| compound | space group | system | theory | remark | result | experiment |
|---|---|---|---|---|---|---|
| Sn₃CGe₂ | I4̄m2 | - | PBEsol | - | min. optical phonon freq. at Γ (imag. as negative) 43.81 cm^-1 | - |
| PbGe9 | I-4m2 | - | PBEsol | - | D(E) averaged from about 0.2 eV below to about 0.2 eV above E_F 0.090 states/eV per atom; arithmetic mean of the Voigt and Reuss shear moduli 35.33 GPa; Young's modulus E in the Hill approximation 88.52 GPa; stiffness matrix element C11 108.7 GPa; stiffness matrix element C12 30.43 GPa; stiffness matrix element C13 41.04 GPa | - |
| post-perovskite MgGeO3 | Cmcm | +0.5% biaxial strain in the (100) plane | PBEsol | without LO-TO splitting | highest phonon wavenumber at q = 0 (without LO–TO splitting) 713 cm^-1 | unstrained MgGeO3 (R-3): highest zone-centre phonon 719 cm⁻¹ (powder, 293 K, Raman spectroscopy) |
| MnBeZn2O4 | I-42m | - | CAM-B3LYP | - | calculated bandgap 5.5 eV | - |
| SrCaSn₂Te₃S | Pm | - | PBEsol | doubtful | isotropically averaged refractive index n(λ → ∞) 3.302 | - |
| Al2CO | P-4m2 | - | PBEsol | - | orientationally averaged effective hole mass (harmonic average) 0.693 m_e; arithmetic mean of the Voigt and Reuss shear moduli 92.23 GPa; Young's modulus E in the Hill approximation 231.1 GPa; stiffness matrix element C11 326.5 GPa; stiffness matrix element C12 79.44 GPa | - |
| MoTa₂V₃C₃ | P3m1 | - | r2SCAN+SOC | - | ΔH_f -0.5 eV/atom | - |
| TaNbAs₂O₁₀ | Amm2 | - | r2SCAN | - | min. optical phonon freq. at Γ (imag. as negative) 58.67 cm^-1; average high-frequency dielectric constant 3.585; isotropically averaged refractive index n(λ → ∞) 1.893 | - |
| Nb2MoO8 | Cmm2 | - | AM05 | - | mean atomic volume 14 Å³/atom | - |
| Zr₂AgCd | P4/mmm | - | rev-vdW-DF2 | - | min. optical phonon freq. at Γ (imag. as negative) 90.69 cm^-1 | - |
| HgAl₂SeTe₃ | P1 | - | vdW-DF-cx | - | calculated bandgap 1.3 eV | - |
| KSeO2F | P21/m | +1.6% uniaxial strain along [100] | GW (G0W0 from r2SCAN) | - | calculated min. direct gap 7.164 eV | - |